First-principles data

Q: What does BEEF-vdW give for ordered Ba0.5Sr0.5O2 (space group Cmmm, No. 65) (remark: without LO-TO splitting)?
A: The highest zone-center phonon is 863 cm-1.

Q: What does MACE-MPA-0+D3(BJ) (machine-learned potential) give for Br2Cl4CsLiSn (space group C2, No. 5)?
A: The shear modulus (Hill average) is 3.82 GPa, the Young's modulus (Hill average) is 10.29 GPa, the highest zone-centre vibration of the computed cell is 306.1 cm⁻¹, the energy of mixing from CsLiSnCl6 and CsLiSnBr6 in the P312 structure is 0.104 meV/atom, the Poisson's ratio (Hill average) is 0.346 and the longitudinal speed of sound in a polycrystal is 2.282 km/s.

Task: estimate the TASK result for ordered Ba0.25Ca0.75Sn2 (space group R32, No. 155).
Answer: density of states within about 0.4 eV of the Fermi level 0.120 states/eV per atom

Q: What does r2SCAN+D3(BJ) give for I6VZr (space group P-31m, No. 162) (at 4 GPa) (remark: not the ground state)?
A: The change in volume is -16.05 %.

Task: estimate the HSE06 result for Mg2Hg2S3Se (space group R3m) (-1% biaxial strain in the (11-20) plane).
Answer: calculated smallest direct gap 1.111 eV, energy relative to the unstrained cell 1.374 meV/atom and mean in-plane stress, positive in tension -0.873 GPa

Q: What does RPA@r2SCAN give for AlCaGe2In (space group P3m1, No. 156)?
A: The formation energy is -0.34 eV/atom.

Task: estimate the DD-r2SCANH result for Li2ZrSe3 (space group C2/m).
Answer: calculated band gap 2.02 eV

Task: estimate the MACE-MPA-0+D3(BJ) (machine-learned potential) result for wolframite-type nickel molybdate (space group P2/c, No. 13) (-3% biaxial strain in the (001) plane, other dimensions held) (remark: not the ground state; without LO-TO splitting).
Answer: highest zone-center phonon 870 cm-1
As measured, unstrained NiMoO4 (P2/c) has a highest zone-centre phonon of 852 cm⁻¹ (polycrystal, 295 K, Raman spectroscopy).

Q: What does r2SCAN give for SrSnS3 (space group R-3c)?
A: The calculated smallest direct gap is 0.660 eV.

Q: What does WC give for Pt2Mo-type MoNi2 (space group Immm)?
A: The density of states within about 0.2 eV of the Fermi level is 0.724 states/eV per atom and the mean Fermi velocity is 3.814 10⁵ m/s.

Q: What does r2SCAN give for tetragonal calcium tungstate?
A: The elastic constant C44 is 34.14 GPa, the highest zone-centre vibration of the computed cell is 922.4 cm⁻¹, the Poisson's ratio (Hill average) is 0.305, the longitudinal speed of sound in a polycrystal is 4.720 km/s, the transverse speed of sound in a polycrystal is 2.498 km/s and the elastic Debye temperature is 352.8 K.
When it is measured, the C44 is 33.61 GPa (300 K, ultrasound velocities), the Poisson's ratio is 0.31 (tetragonal, 293 K, Hill average of measured adiabatic single-crystal elastic constants), the longitudinal speed of sound is 4.616 km/s (tetragonal, 293 K, Hill average of single-crystal elastic constants), the transverse speed of sound is 2.466 km/s (tetragonal, 293 K, Hill average of measured adiabatic single-crystal elastic constants) and the Debye temperature is 348.1 K (tetragonal, 295 K, from elastic constants, Hill average of single-crystal elastic constants).

Q: What does PBEsol give for Ag3BiS4 (space group I-42m, No. 121)?
A: The volume is 24.0 Å³/atom.